First-principles data

Compound & Symmetry & Case & Theory & Remark & Result & observed \\
\hline
PtB & No. 63 & keeping the NiB lattice & HISS & - & lowest optical phonon at the zone centre (negative if imaginary) 193.4 cm⁻¹ & - \\
Rb$_{4}$Li$_{2}$BiSb & No. 38 & under uniaxial strain of -3% in the [001] direction & PET-OMat-S (machine-learned potential) & - & volume 41.0 Å³/atom & - \\
Sr$_{2}$ZnAsBi & No. 36 & - & PET-OMat-S (machine-learned potential) & - & energy of formation -0.82 eV/atom & - \\
B$_{2}$AsSb & No. 160 & under uniaxial strain of +1.5% in the [1$\bar{1}$00] direction & LDA & - & calculated band gap 0.56 eV & - \\
Cd$_{3}$PBrI$_{2}$ & No. 6 & - & HSE06 & - & volume 36.2 Å³/atom & - \\
Cu$_{2}$ZnI$_{3}$Cl & No. 8 & - & GFN1-xTB (tight binding) & - & longitudinal speed of sound in a polycrystal 3.210 km/s; transverse speed of sound in a polycrystal 1.669 km/s; elastic Debye temperature 177.9 K & - \\
SbSO$_{3}$F & No. 11 & - & SevenNet-l3i5 (machine-learned potential) & - & energy of formation -1.44 eV/atom & - \\
delta-HfN & - & +2% (111) biaxial strain & MS-PBEl & - & volume 11.8 Å³/atom & unstrained HfN (Fm-3m): volume = 11.53 Å³/atom (diffraction) \\
CaICl & C2/m & - & rVV10 & - & shear modulus (Hill average) 6.94 GPa; Young's modulus (Hill average) 18.40 GPa; highest zone-centre vibration of the computed cell 255.5 cm⁻¹; energy of mixing from CaI2 and CaCl2 in the R-3m structure 8.912 meV/atom; Poisson's ratio (Hill average) 0.325 & - \\
Cu2ZnSnSe4 & I-42m & -0.8% uniaxial strain along [110] & PBEsol & without LO-TO splitting & top optical phonon 224 cm-1 & unstrained Cu2ZnSnSe4 (I-4): highest zone-centre phonon = 236 cm⁻¹ (powder, Raman) \\
ZrTi$_{2}$O & No. 65 & - & PBEsol+DMFT & - & largest lasting moment of a d shell in the paramagnet 0.091 μB; largest instantaneous moment of a d shell 1.593 μB; mass enhancement of the quasiparticles 1.139 & - \\
ordered BiSbS$_{1.5}$Te$_{1.5}$ & No. 166 & - & LDA & - & energy of formation -0.27 eV/atom & - \\
LiO & No. 136 & - & DD-RSH-CAM & - & calculated band gap 8.80 eV & LiO (P63/mmc): optical gap = 3.0 eV (powder, 295 K, UV/Vis diffuse reflectance) \\
CdMgZnSSe$_{2}$ & No. 9 & - & PBEsol & - & volume 24.3 Å³/atom & - \\
ZrTiSnS6 & P3m1 & - & r2SCAN+D3(BJ) & without LO-TO splitting & top optical phonon 375 cm-1 & - \\
ordered Rb$_{0.8}$K$_{0.2}$H & No. 166 & -3% (0001) biaxial strain & BEEF-vdW & - & volume 26.4 Å³/atom & - \\
In$_{6}$AsSb$_{5}$ & No. 156 & - & r2SCAN & - & calculated band gap 0.00 eV & - \\
InGa$_{2}$Al$_{3}$Sb$_{6}$ & No. 156 & at 3 gigapascals & HSE06 & - & calculated band gap 0.97 eV & - \\
Y2SiTe & I41/amd & - & HSE06 & - & calculated band gap 0.00 eV & - \\
TaPt$_{2}$SSe$_{5}$ & No. 156 & - & rVV10 & - & bulk modulus 46 GPa & - \\
Ti2Zn & P-62m & - & HSE06 & doubtful: it relaxed to a cell whose proportions differ from the given one's by over 8% & density of states within about 0.2 eV of the Fermi level 0.509 states/eV per atom; shear modulus (Hill average) 62.53 GPa; Young's modulus (Hill average) 158.5 GPa; elastic constant C11 182.6 GPa; elastic constant C12 66.25 GPa; elastic constant C13 79.77 GPa & - \\
Ti$_{3}$Pb & No. 194 & - & optB88-vdW & - & energy of formation -0.04 eV/atom & - \\
A15 V$_{3}$Au & - & -2.4% (001) biaxial strain & OFR2 & - & volume 13.5 Å³/atom & unstrained V3Au (Pm-3m): volume = 15.57 Å³/atom (diffraction) \\
anti-rutile Ti$_{2}$N & - & - & LDA & - & density of states within about 0.4 eV of the Fermi level 0.528 states/eV per atom & - \\